First-principles data

Calculations on PtAg2Au2 (space group No. 10) (superlattice with 1/1 periodicity) with PET-OMat-S (machine-learned potential) yield a shear modulus (Hill average) of 32.34 GPa, a Young's modulus (Hill average) of 89.73 GPa, a Poisson's ratio (Hill average) of 0.387, a longitudinal speed of sound in a polycrystal of 3.363 km/s, a transverse speed of sound in a polycrystal of 1.443 km/s and an elastic Debye temperature of 188.0 K.
Calculations on GeS2 (space group No. 72) with LDA yield a hole mass (harmonic mean over directions) of 1.478 m_e.
Calculations on CoNiSi2Ge2 (space group R3m) (2 + 2 superlattice) with MACE-MPA-0 (machine-learned potential) yield a bulk modulus of 143 GPa.
Calculations on Ni (space group Fm-3m) with PBE yield a density of 8.971 g/cm³, a mean distance to the nearest neighbour of 2.486 Å, a lattice constant a of 3.516 Å and a mean distance from Ni to its 12 nearest neighbours of 2.486 Å. In the lab, it shows a density of 8.9 g/cm³ (cubic, 293 K) and a = 3.52 Å.
With PBE, we obtain for MgCdZn2S4 (space group No. 156) (superlattice with 2/2 periodicity) (remark: doubtful: it includes the strain energy of another functional's geometry) a formation energy of -0.88 eV/atom.
Calculations on a free-standing 2D crystal of MoS2 (2L, θ = 180°, S atop Mo) with vdW-DF-cx yield a calculated smallest direct gap of 1.754 eV.
With PBE, we obtain for Zn4S2TeSe (space group No. 115) (superlattice with 1/1 periodicity) (remark: doubtful: it includes the strain energy of another functional's geometry) a formation energy of -0.69 eV/atom.
With PBE+D3, we obtain for a sheet of Sb2SeTe2 (two layers, turned 180°, Se over Te) a calculated smallest direct gap of 0.445 eV.
With Stillinger-Weber (force field), we obtain for Cd2Zn2TeSe2S (space group No. 160) (superlattice with 1/1 periodicity) a bulk modulus of 67 GPa.
With PBEsol, we obtain for Co (space group Fm-3m) a density of states within about 0.4 eV of the Fermi level of 1.109 states/eV per atom, a spin polarisation near the Fermi level of -70.31 % and a largest spin moment on one atom of 1.731 μB. Measurements on Co (cubic close-packed (fcc), nanocrystalline, Fm-3m) find an ordered moment of 1.8 μB (film, 21.6 nm, for Co, 300 K, SQUID magnetometry).
Calculations on Hg2Zn2SeSTe2 (space group No. 156) (superlattice with 1/1 periodicity) with SevenNet-0 (machine-learned potential) yield a formation energy of -0.37 eV/atom.
Calculations on Hf3ZrSiCN2 (space group No. 1) (superlattice with 2/2 periodicity) with PET-MAD-S 1.6 (machine-learned potential) yield a formation energy of -1.26 eV/atom.
With LDA, we obtain for a free-standing 2D crystal of SrPbPI (2L, θ = 180°, Pb atop P) (remark: doubtful) a work function of 6.14 eV.
Calculations on a free-standing 2D crystal of MgCl2 (bilayer, parallel stacking, Cl above subsurface Cl) with PBE+D3(BJ) yield a binding energy of the two layers of 0.185 J/m².
With PET-OMat-S (machine-learned potential), we obtain for Pb4MnFeSe4Te2 (space group No. 156) (superlattice with 1/1 periodicity) a shear modulus (Hill average) of 19.32 GPa, a Young's modulus (Hill average) of 50.81 GPa, an elastic constant C11 of 63.99 GPa, an elastic constant C12 of 30.87 GPa, an elastic constant C13 of 37.93 GPa and an elastic constant C33 of 74.09 GPa.
Calculations on a free-standing 2D crystal of MoTe2 (bilayer, one layer rotated by 180°, Te directly above Te) with LDA yield an electron affinity of 3.96 eV.